DFT results

SrCd₂YTe₄ [Imma], Imma order with 46% unlike pairs
functional: r2SCAN
V/N: 32.2 Å3/atom

Na₄WO₅ [I4]
functional: AM05
V/N: 13.0 Å3/atom

C₄F₆ [R3̄m], at 6 GPa
functional: HSE06+D3
V/N: 10.6 Å3/atom

Hf₂Pt₂GaBi [Pmn2₁]
functional: PBEsol
V/N: 20.7 Å3/atom

C₅H₁₀N₂O₇P₂ [P1̄], at 2 GPa
functional: HSE06+D3
V/N: 8.3 Å3/atom
measured: C5H10N2O7P2 (P-1) at ambient pressure: volume 9.14 Å³/atom (298 K, diffraction)

Pb₂W₂N₅ [C2/m]
functional: PBEsol
V/N: 16.4 Å3/atom

AgMgPS2O2 [C2]
functional: SG4
V/N: 18.4 Å3/atom

ReTi₂S₂Se₄ [P3m1]
functional: rev-vdW-DF2
V/N: 21.2 Å3/atom

C7H7IN2S [P-1], at 2 GPa
functional: r2SCAN+D3(BJ)
V/N: 10.9 Å3/atom

YPt2Ge2 [I4/mmm]
functional: r2SCAN+rVV10
V/N: 18.3 Å3/atom

RhSn₄ [P3₁21]
functional: PBEsol
V/N: 22.8 Å3/atom

Cu₄Zn₅ [I4/mmm], -1% biaxial strain in the (001) plane
functional: PBEsol
V/N: 12.5 Å3/atom